First-principles data

PBEsol gives ordered Cd0.8Zn0.2O [R3m] (at 2 GPa) a calculated band gap of 0.00 eV. As measured, Cd0.8Zn0.2O (alloy, Fm-3m) has an optical gap of 2.52 eV (film, Optical gap).

OFR2 predicts that NpAsS [P4/nmm] has a calculated band gap of 0.00 eV.

PBEsol gives Co4Ge [C2/c] (spins ferromagnetic) a calculated band gap of 0.00 eV.

r2SCAN+rVV10+SOC gives PtCoO2 [R-3m] ([1-100]–[0001] shear strain: +3.38%) a calculated band gap of 0.00 eV. In the lab, unstrained PtCoO2 (delafossite 3R, R-3m) shows a band gap of 0 eV (metallic, no gap).

PBE0-1/3 predicts that ordered Hg0.5Cd0.5Se0.5Te0.5 [Fmm2] has a calculated band gap of 1.54 eV.

BEEF-vdW gives γ-Au9In4 (biaxially strained by +3% in the (001) plane, cell otherwise fixed) a calculated band gap of 0.00 eV.

evGW@r2SCAN gives ordered Pb2SnS1.5Se1.5 [Cm] (remark: doubtful) a calculated band gap of 0.15 eV.

PBEsol predicts that Co2NiPd3 [P3m1] has a calculated band gap of 0.00 eV.

HSE06+D3(BJ) gives Ti2AsPSe8 [C2/m] a calculated band gap of 0.00 eV.

PBEsol predicts that Rb2N2F [C2/m] ([001]–[010] shear strain: +2.4%) has a calculated band gap of 0.00 eV.

PBE0 gives LaY2Lu3O9 [Cm] a calculated band gap of 6.16 eV.

HSE06 gives Pd6Si [P4/mmm] a calculated band gap of 0.00 eV.

r²SCAN predicts that Ta4Mo3 [C2/m] (+0.5% biaxial strain in the (001) plane) has a calculated band gap of 0.00 eV.

mBEEF gives HfTiNi2Ge4 [P4mm] a calculated band gap of 0.00 eV.

LDA (VWN) gives Si3C2 [I-4m2] a calculated band gap of 0.00 eV.

TPSSh predicts that Y2SeO6 [I-42m] has a calculated band gap of 4.90 eV.

N12 gives Sn3Pb3S2Te4 [Pm] (+1% strain along the [100] axis, no transverse cell relaxation) (remark: doubtful: the gap is so narrow that the bands may be crossed or inverted) a calculated band gap of 0.13 eV.

optPBE-vdW predicts that PbZnSSe [R3m] (at 2 GPa) has a calculated band gap of 0.24 eV.

mTASK predicts that PbHgSe2 [R-3m] (remark: doubtful: the gap is so narrow that the bands may be crossed or inverted) has a calculated band gap of 0.11 eV.

evGW0@r2SCAN gives ordered Be2ZnSe2.5Te0.5 [P3m1] (biaxially strained by +1% in the (0001) plane, cell otherwise fixed) a calculated band gap of 3.41 eV.

r2SCAN0 predicts that SrZrO3 [Cmcm] (+5.4% shear strain between [100] and [001]) has a calculated band gap of 6.14 eV.

evGW0@r2SCAN predicts that TiSb2O6F2 [P-3m1] has a calculated band gap of 3.94 eV.

DD-RSH-CAM predicts that ordered Mg0.5Cd0.25Zn0.25Te [Pmm2] has a calculated band gap of 2.64 eV.

HSE06 gives PbGe3 [P-4m2] (-0.5% biaxial strain parallel to (110)) a calculated band gap of 0.00 eV.